Calculated properties

Formula & Space group & System & Method & Cell volume per atom [Å³/atom] & experimental value \\
\hline
InGaO3 & R-3 & -1.6% uniaxial strain along [1-100] & PBE & 11.5 & unstrained InGaO3 (P63/mmc): volume 11.42 Å³/atom (diffraction) \\